Simulation summary

1. Mg2Cu (space group Fddd): DFT-LDA density of states within about 0.4 eV of the Fermi level 0.307 states/eV per atom
2. GeSn3PO7 (space group Pmm2), far pair: SCAN (remark: doubtful: it includes the strain energy of another functional's geometry) interaction energy of the pair (negative for attraction) 0.565 eV
3. Al2NP (space group P3m1), (11-20) surface, 7.0 Å film: r²SCAN+rVV10 surface energy 0.6 J/m²
4. SiGe (space group P3m1), neutral Si vacancy (next to 4 Si), 32-atom cell, Ge-rich: MACE-MPA-0 (machine-learned potential) defect formation energy 2.9 eV
5. TaSi2 (space group Fddd), (001) surface, 8.7 Å film: DFT (PBE) mean distance to the nearest neighbour 2.572 Å, distance between the film's outermost nuclei 6.737 Å, shortest distance between two atoms 2.533 Å
6. magnesium orthosilicate (space group P-3m1), N substitutional on O (N_O) (site 2 of 2), 6.25% N: DFT (PBEsol) net spin moment of the cell 1 μB, largest spin moment on one atom 0.491 μB
7. Zn3S2Se (space group R3m), (11-20) slab, 5.8 Å film: DFT (PBEsol) theoretical smallest direct gap 2.520 eV
8. MgNSe3, neutral Mg vacancy (V_Mg) in a sheet, 30-atom cell, from the pure elements: DFT-LDA (remark: doubtful: it includes the strain energy of another functional's geometry) defect formation energy 3.5 eV
9. KMnS2 (space group C2/c): PET-OMat-S (machine-learned potential) volume 25 Å³ per atom
10. CaF2-type cobalt disilicide, (110) slab, 9.5 Å film: DFT (PBE) density of states within about 0.2 eV of the Fermi level 0.557 states/eV per atom
11. Hf2TaNbWC5 (space group Cm): r²SCAN+rVV10 density of states within about 0.4 eV of the Fermi level 0.295 states/eV per atom
12. Al6AsP5 (space group Cm): optB88-vdW hole mass (harmonic mean over directions) 0.336 m_e
13. TiPd2Ag (space group Pmmn), (100) surface, 6.9 Å film: DFT (PBE) work function 4.5 eV
14. Ba2ScTaO6 (space group Pmm2), Cl substituting for O (site 1 of 5), 1 in 24: DFT (PBEsol) theoretical widest gap near the Fermi level 1.493 eV, theoretical gap between filled and empty levels 0.000 eV [experimental value: undoped Ba2ScTaO6 (Fm-3m): band gap = 4.66 eV (powder, diffuse reflectance)]
15. fcc ruthenium, (111) slab, 6.6 Å film: DFT (PBE) surface energy 2.3 J/m²
16. ordered Si0.5Sn0.5 (space group Ama2), (100) slab, 6.3 Å film, hydrogen-capped: WC ionization potential 4.7 eV
17. HfZr3S8 (space group P-3m1): PET-OMat-S+D3(BJ) (machine-learned potential) volume 22 Å³ per atom
18. ordered Cd0.5Zn0.5Te (space group R3m): PBEsol+D3(BJ) (remark: doubtful: it includes the strain energy of another functional's geometry) energy of formation -0.2 eV per atom
19. Mg4H2O5 (space group P-3m1): PBE+D3(BJ) lattice constant a 3.021 Å, lattice constant c 11.89 Å, density 3.166 g/cm³, mean distance to the nearest neighbour 1.688 Å, mean spacing of the layers 11.89 Å
20. In3AsSb2 (space group P-3m1), (11-20) surface, 4.1 Å film: SevenNet-0 (machine-learned potential) surface energy 0.2 J/m²
21. Sn4Ge2Se3Te3 (space group P3m1), neutral Sn vacancy (site 2 of 4), 36-atom cell, from the pure elements: DFT (PBEsol) defect formation energy 0.8 eV
22. MgZn2S3, (010) film, about 12 Å thick ({110} on the underlying cubic axes), with Se for the outermost S: DFT-LDA ionization potential 5.8 eV
23. SnGe2SiO8 (space group Cmm2), neutral Ge vacancy (V_Ge) (site 1 of 2), 24-atom cell, from the pure elements: MACE-MPA-0+D3(BJ) (machine-learned potential) defect formation energy 10.3 eV
24. C54 titanium disilicide, (001) slab, 6.4 Å film: DFT (PBE) work function 3.8 eV [experimental value: TiSi2 (Fddd): work function = 3.95 eV]
25. SrBaH4 (space group P4/mmm): PET-OMat-S (machine-learned potential) volume 19 Å³ per atom
26. Ga2AlPAs2 (space group P3m1), (11-20) surface, 4.0 Å film: r2SCAN meta-GGA theoretical band gap 2.1 eV
27. InAlO3 (space group R3m): DFT (PBE) lattice constant a 3.276 Å, lattice constant c 18.15 Å
28. Sn2ZrPtS8, two-dimensional crystal: DFT (PBEsol) electron affinity 5.4 eV
29. Mn3Sn (space group P63/mmc), (0001) slab, 4.2 Å film: DFT-LDA work function 4.4 eV
30. ordered GaTe0.125Se0.875 (space group P3m1), neutral Se vacancy (V_Se) (site 5 of 7), 48-atom cell, from the pure elements: PBE+D3(BJ) defect formation energy 2.9 eV
31. W (space group Im-3m), Hf substituting for W, 1 in 32: SCAN (remark: doubtful: it includes the strain energy of another functional's geometry) substitution energy -0.1 eV
32. TaNb3N4 (space group P-6m2), (11-20) surface, 4.4 Å film: DFT (PBE) (remark: doubtful: it includes the strain energy of another functional's geometry) surface energy 2.6 J/m²